Calculated properties

revTPSS predicts that orthorhombic FeCoPdNi (Pmmm) has a density of states within about 0.2 eV of the Fermi level of 0.507 states/eV per atom, a mean Fermi velocity of 4.109 10⁵ m/s, a spin polarisation near the Fermi level of -44.93 % and a largest spin moment on one atom of 2.900 μB.
LDA predicts that orthorhombic AuIn$_3$ (Immm) has a density of states within about 0.2 eV of the Fermi level of 0.393 states/eV per atom.
PBEsol predicts that tetragonal TiNbCN (P4/mmm) has a density of states within about 0.2 eV of the Fermi level of 0.364 states/eV per atom, a mean Fermi velocity of 7.508 10⁵ m/s, a shear modulus (Hill average) of 199.4 GPa, a Young's modulus (Hill average) of 491.8 GPa, an elastic constant C11 of 556.0 GPa and an elastic constant C12 of 235.8 GPa. Experimentally, TiNbCN (alloy, Fm-3m) has a Young's modulus of 460 GPa (sound velocity).
PBE predicts that beta-LiPb (uniaxial [110] strain of -1.2%) has a density of states within about 0.2 eV of the Fermi level of 0.340 states/eV per atom and a mean Fermi velocity of 13.92 10⁵ m/s.
optB88-vdW gives trigonal WReS$_3$Se (P3m1) a density of states within about 0.2 eV of the Fermi level of 0.481 states/eV per atom.
PBE predicts that Ga2NAs (P3m1) has a density of states within about 0.2 eV of the Fermi level of 0.131 states/eV per atom.
LDA gives trigonal Ge$_2$BiGaTe$_5$ (P3m1) (remark: doubtful: the cells may differ in a second way, such as a distortion that only some of them made, so their differences needn't come from the stated change) a density of states within about 0.2 eV of the Fermi level of 0.381 states/eV per atom.
LDA (VWN) predicts that rhombohedral CuMo$_3$ (R-3m) has a density of states within about 0.2 eV of the Fermi level of 1.043 states/eV per atom.
r2SCAN predicts that Co3Pd (Imm2) has a density of states within about 0.2 eV of the Fermi level of 0.805 states/eV per atom, a mean Fermi velocity of 3.644 10⁵ m/s, a spin polarisation near the Fermi level of -69.04 % and a largest spin moment on one atom of 1.927 μB.
PBE gives tetragonal CsMn$_2$P$_2$ (I4/mmm) (under biaxial strain of -1.5% in the (110) plane) a density of states within about 0.2 eV of the Fermi level of 0.649 states/eV per atom, a spin polarisation near the Fermi level of -66.97 %, a largest spin moment on one atom of 1.871 μB, an energy relative to the unstrained cell of 3.899 meV/atom and a mean in-plane stress, positive in tension of -1.890 GPa. When CsMn2P2 (I4/mmm) is measured, the ordered moment is 2.94 μB (for Mn, at 3.5 K, by neutron diffraction, on a powder).
PW91 predicts that cubic LiMg$_2$Ge (Fm-3m) (cell parameters taken from LiAg$_2$Ge) has a density of states within about 0.2 eV of the Fermi level of 0.443 states/eV per atom and a mean Fermi velocity of 8.016 10⁵ m/s.
PBE gives trigonal ZrNb$_2$N$_3$ (P-3m1) (cell parameters taken from TaNb$_2$N$_3$) a density of states within about 0.2 eV of the Fermi level of 0.428 states/eV per atom.